Crystal & Symmetry & System & Functional & Remark & Result & lab value \\
\hline
Rb$_2$TeBr$_4$I$_2$ & I4/m, no. 87 & - & SCAN & - & calculated E$_g$^dir 2.245 eV & - \\
HfO$_2$ & Pmn2$_1$, no. 31 & - & HSE06 hybrid DFT & - & calculated E$_g$^dir 5.723 eV & HfO2 (phase not stated): smallest direct gap = 5.9 eV \\
Mg$_2$SSe & R$\bar{3}$m, no. 166 & - & HSE06 hybrid DFT & - & calculated E$_g$^dir 3.703 eV & - \\
SrZnAsH & P3m1, no. 156 & - & GGA-PBEsol & - & calculated E$_g$^dir 1.082 eV & - \\
HfSiC$_2$ & Pmc2$_1$, no. 26 & -3.6% biaxial strain in the (001) plane, other dimensions held & HSE06 hybrid DFT & - & calculated E$_g$^dir 0.991 eV; strain-induced change in total energy 54.72 meV/atom; mean biaxial stress (tension positive) -20.70 GPa & - \\
layered LiCoO2 & - & uniaxial strain ∥ [1-100]: +3.6% & SCAN0 & - & calculated E$_g$^dir 5.853 eV & - \\
spinel CdAl$_2$O$_4$ & - & +3% shear strain between [110] and [001] & DD-PBE0 & - & calculated E$_g$^dir 5.482 eV & - \\
CdY2SiO6 & R-3 & - & sX-LDA & - & calculated E$_g$^dir 5.373 eV & - \\
MgTiIrGa & F$\bar{4}$3m, no. 216 & - & DD-r2SCANH & - & calculated E$_g$^dir 1.620 eV & - \\
AgRhS$_2$ & R3m, no. 160 & - & HSE06 hybrid DFT & - & calculated E$_g$^dir 1.827 eV; ΔE (vs. R$\bar{3}$m phase) 48.13 meV/atom & - \\
BaSr$_5$Si$_2$O$_{10}$ & Fmm2, no. 42 & -2.4% biaxial strain in the (001) plane & HISS+SOC & - & calculated E$_g$^dir 6.117 eV & - \\
Mg4HgS2Se3 & R3m & - & GGA-PBEsol & - & calculated E$_g$^dir 0.781 eV & - \\
MgZn$_3$O$_4$ & P$\bar{4}$3m, no. 215 & at 6 GPa & HSE06 hybrid DFT & - & calculated E$_g$^dir 3.028 eV & Mg0.25Zn0.75O (alloy, wurtzite, P63mc): band gap = 3.8 eV (film, 300 K, optical absorption) \\
In2S3 & R-3m & - & TM & - & calculated E$_g$^dir 1.246 eV & In2S3 (β, I41/amd): smallest direct gap = 2.03 eV (300 K, optical) \\
anhydrite (CaSO$_4$) & Cmcm, no. 63 & -1.6% uniaxial strain along [100] & HSE06 hybrid DFT & - & calculated E$_g$^dir 8.655 eV & - \\
Ga$_2$AlBAs$_4$ & P3m1, no. 156 & on the lattice of Ga2AlBP4 & HSE06 hybrid DFT & - & calculated E$_g$^dir 0.850 eV & - \\
Cs$_2$TiSe$_3$ & Cmcm, no. 63 & +2% biaxial strain in the (010) plane & r2SCAN meta-GGA & - & calculated E$_g$^dir 1.385 eV & - \\
Ga$_2$B$_3$P$_5$ & Imm2, no. 44 & - & PBEsol+SOC & doubtful: the gap is so narrow that the bands may be crossed or inverted & calculated E$_g$^dir 0.133 eV & - \\
LaYTa$_2$O$_8$ & P2, no. 3 & +1.2% biaxial strain in the (001) plane & GGA-PBEsol & - & calculated E$_g$^dir 4.135 eV & - \\
MgZnGeS4 & I-4 & - & optB88-vdW & - & calculated E$_g$^dir 2.119 eV & - \\
KMgCuSe$_2$ & P2/c, no. 13 & at 4 GPa & HSE06 hybrid DFT & - & calculated E$_g$^dir 2.990 eV & - \\
B3N2As & I-4m2 & -2.4% uniaxial strain along [001] & GFN1-xTB (tight binding) & - & calculated E$_g$^dir 3.278 eV & - \\
PbSc$_2$SnO$_6$ & R3, no. 146 & - & HISS & - & calculated E$_g$^dir 4.180 eV & - \\
Ga$_6$P$_2$As$_3$Sb & P3m1, no. 156 & - & HISS & - & calculated E$_g$^dir 0.621 eV & - \\
NaMgPO4 & I-4 & at 20 GPa & r2SCAN meta-GGA & - & calculated E$_g$^dir 7.112 eV & - \\
monoclinic Cu$_2$GeS$_3$ & Cc, no. 9 & - & PBEsol+D3 & - & calculated E$_g$^dir 0.160 eV & band gap = 1.65 eV (powder, 295 K, quantum-efficiency edge) \\
K$_2$HfCl$_2$I$_4$ & C2/m, no. 12 & +2.4% uniaxial strain along [001], other dimensions held & HSE06 hybrid DFT & - & calculated E$_g$^dir 3.066 eV & - \\
Ca$_4$Cu$_4$SbAs$_3$ & I4mm, no. 107 & - & HSE06 hybrid DFT & doubtful & calculated E$_g$^dir 0.309 eV & - \\
K2Na2HfTe4 & C222 & - & HISS & - & calculated E$_g$^dir 3.051 eV; harmonic mean of the directional hole effective masses 0.930 m_e & - \\
TiZrSnS$_6$ & Cm, no. 8 & -1.6% biaxial strain in the (001) plane & DFT-LDA & - & calculated E$_g$^dir 0.543 eV & - \\
KF & Fm$\bar{3}$m, no. 225 & +1.6% biaxial strain in the (111) plane & PBEsol+D3(BJ) & - & calculated E$_g$^dir 6.290 eV & unstrained KF (rock-salt, Fm-3m): band gap = 11.0 eV (approximate) \\
Mg$_4$SnSe$_2$Te$_3$ & R3m, no. 160 & - & HSE06 hybrid DFT & - & calculated E$_g$^dir 1.563 eV; harmonic mean of the directional hole effective masses 0.449 m_e & - \\